{"formula": "Mg(OH)Cl", "sg": "R3m", "xc": "DFT-HSE06", "theoretical Eg [eV]": 5.80}
{"formula": "ilmenite-type TiSnO3", "xc": "DD-r2SCANH with spin-orbit coupling", "theoretical Eg [eV]": 2.27, "experiment": "band gap 1.82 eV (powder, diffuse reflectance)"}